Computed values

CaFe2As2O8 (P1) by DFT-r2SCAN → maximum spin magnetic moment on a single atom 3.630 μ_B
PtCu2NiSi4 (Pm), constrained to the PtPd2NiSi4 lattice by DFT-r2SCAN → D(E) averaged from about 0.2 eV below to about 0.2 eV above EF 0.304 states/eV per atom
Ba2BiNbO6 (Pmm2) by DFT (LDA) (remark: doubtful) → effective mass of electrons 2.86 m_e
Au2In5 (I4/mmm), at 8 GPa by DFT-PBE → lattice parameter a 3.242 Å, c-axis length 28.30 Å, ρ_calc 10.81 g cm⁻³, mean distance to the closest neighbouring atom 3.015 Å
gamma-silicon nitride (Fd-3m) by AM05 → atomic volume 8.3 Å³/atom; vs observed: Si3N4 (P63/m): volume 10.40 Å³/atom (295 K, diffraction)
TiV2NbO8 (Cmm2) by LAK → D(E) averaged from about 0.4 eV below to about 0.4 eV above EF 0.238 states/eV per atom, spin polarisation of the electronic states near the Fermi level 99.80 %, maximum spin magnetic moment on a single atom 1.466 μ_B
Ge2Sn5C5 (Cm) by DFT-PBE → atomic volume 18.9 Å³/atom
In4P2AsSb (R3m), +1.6% equibiaxial strain in (0001) by LAK → atomic volume 30.8 Å³/atom